Calculations on Sn4Si5Ge (Imm2) with r2SCAN+rVV10 yield a formation energy of 0.14 eV per atom. With r2SCAN, we obtain for ZnAlGa2Fe8 (P-1, triclinic) a computed band gap of 0.00 eV. Calculations on WVS4 (Amm2, orthorhombic) with LDA yield a density of states within about 0.2 eV of the Fermi level of 0.528 states/eV per atom and a largest spin moment on one atom of 0.000 μB. With r2SCAN+D3(BJ), we obtain for AlInSe2Te (Cm, monoclinic) (+1.6% biaxial strain in the (001) plane) a longest distance from Te to its first shell of neighbours of 2.858 Å and a strain normal to the (001) plane of -0.989 %. With PET-OMAD-S (machine-learned potential), we obtain for Mo3CP2 (R32) a shear modulus (Hill average) of 134.4 GPa, a Young's modulus (Hill average) of 342.9 GPa, a highest zone-centre vibration of the computed cell of 476.2 cm⁻¹, an energy of mixing from MoP and MoC in the P-6m2 structure of 170.7 meV/atom, a Poisson's ratio (Hill average) of 0.276 and a longitudinal speed of sound in a polycrystal of 7.455 km/s. With HSE06, we obtain for ZrNi2Hg3 (P6/mmm) (remark: without LO-TO splitting) a highest zone-center phonon of 257 cm⁻¹. With LDA, we obtain for Zn2Tm (Imma, orthorhombic) a magnetic moment of 0.43 μB per atom. Calculations on SnSr4P (P4/mmm, tetragonal) with LDA yield a computed band gap of 0.00 eV. With LDA, we obtain for AlSb (P63/mmc, hexagonal) (-2% biaxial strain in the (0001) plane) a lowest optical phonon at the zone centre (negative if imaginary) of 96.25 cm⁻¹. Calculations on ordered Ba0.5Sr0.5Te (R3m, rhombohedral) (on the lattice of BaCaTe2) with r2SCAN yield a computed band gap of 1.92 eV. Calculations on RbLiO (F-43m) with PBEsol yield an electron effective mass of 0.40 electron masses. With SevenNet-0 (machine-learned potential), we obtain for BiScBa2O6 (R-3, rhombohedral) (+1% biaxial strain in the (0001) plane) a volume of 15.5 Å³ per atom. Calculations on NbGaO4 (I-4, tetragonal) (-1% uniaxial strain along [110]) with WC yield a volume of 23.7 Å³ per atom. When unstrained NbGaO4 (C2) is measured, the volume is 12.59 Å³/atom (diffraction). With PET-MAD-S 1.6 (machine-learned potential), we obtain for Al2InAs3 (Imm2, orthorhombic) (-3.6% biaxial strain in the (001) plane) a lowest optical phonon at the zone centre (negative if imaginary) of 66.70 cm⁻¹, a mean lattice thermal conductivity at 300 K of 26.43 W/(m K) and a mean lattice thermal conductivity at 300 K with a single isotope of each element of 26.48 W/(m K). Calculations on Al3FeTaZr (R3m, rhombohedral) with HSE06 yield a density of states within about 0.2 eV of the Fermi level of 0.418 states/eV per atom, a spin polarisation near the Fermi level of -24.62 % and a largest spin moment on one atom of 3.067 μB. With r2SCAN, we obtain for BiCuLi2S4 (I-42m, tetragonal) a density of 4.011 g/cm³, a mean distance to the nearest neighbour of 2.350 Å, a lattice constant a of 5.509 Å, a lattice constant c of 11.31 Å, a mean distance from Cu to its 4 nearest neighbours of 2.289 Å and a mean distance from Li to its 4 nearest neighbours of 2.412 Å. With r2SCAN, we obtain for AuBa2 (R-3m, rhombohedral) (on the lattice of Ba2Pt) a computed band gap of 0.00 eV. Calculations on K2GeMoN4 (I-4, tetragonal) with MACE-MPA-0 (machine-learned potential) yield a shear modulus (Hill average) of 18.28 GPa, a Young's modulus (Hill average) of 49.15 GPa, an elastic constant C11 of 98.96 GPa, an elastic constant C12 of 21.75 GPa, an elastic constant C13 of 43.61 GPa and an elastic constant C33 of 61.33 GPa. With r2SCAN, we obtain for RhGeO4 (Cmmm, orthorhombic) (+2% uniaxial strain along [010]) (remark: without LO-TO splitting) a highest zone-center phonon of 780 cm⁻¹. Calculations on Cs2FeCdC6N6 (Fm-3m) with LAK yield a volume of 19.7 Å³ per atom. Calculations on rocksalt SrO with TM yield a volume of 17.3 Å³ per atom. In the lab, it shows a volume of 17.18 Å³/atom (diffraction). With HISS, we obtain for TaAl2 (P4/nmm) a density of states within about 0.2 eV of the Fermi level of 0.634 states/eV per atom. With HSE06, we obtain for Al2InScO6 (P-3m1, trigonal) (at 12 GPa) a change in volume of -4.975 %. With r2SCAN50, we obtain for ordered Si0.25Ge0.75 (R3m, rhombohedral) (+1.5% biaxial strain in the (0001) plane) a computed smallest direct gap of 2.797 eV, an energy relative to the unstrained cell of 6.713 meV/atom and a mean in-plane stress, positive in tension of 3.267 GPa. With LDA, we obtain for wurtzite CdTe (+1% uniaxial strain along [0001]) a volume of 33.1 Å³ per atom. When unstrained CdTe (F-43m) is measured, the volume is 34.01 Å³/atom (diffraction). Calculations on GaCuMg2Se4 (I-42m, tetragonal) with LDA (remark: doubtful: it includes the strain energy of another functional's geometry) yield a formation energy of -0.81 eV per atom. Calculations on CaLiN (P42/mmc, tetragonal) with HSE06 yield a computed band gap of 2.05 eV. With PBEsol, we obtain for SnCdCa (P63mc, hexagonal) a density of 5.881 g/cm³, a mean distance to the nearest neighbour of 2.971 Å, a lattice constant a of 4.820 Å, a lattice constant c of 7.611 Å and a mean distance from the Ca site to its 14 nearest neighbours of 3.445 Å. Calculations on CsTlCu2Br3Cl (P1) (+2.4% biaxial strain in the (001) plane, other dimensions held) with r2SCAN (remark: without LO-TO splitting) yield a highest zone-center phonon of 353 cm⁻¹. Calculations on MgZnGa (P63/mmc) with HSE06 yield a computed band gap of 0.00 eV. With r2SCAN, we obtain for In2ZrSi (I4/mmm, tetragonal) a phonon-limited resistivity at 300 K of 29.6 μΩ cm. Calculations on BiPdBaO6 (P312, trigonal) with PBEsol yield an elastic constant C33 of 91.41 GPa, an elastic constant C44 of 31.53 GPa, a Poisson's ratio (Hill average) of 0.345, a longitudinal speed of sound in a polycrystal of 4.410 km/s, a transverse speed of sound in a polycrystal of 2.146 km/s and an elastic Debye temperature of 284.6 K.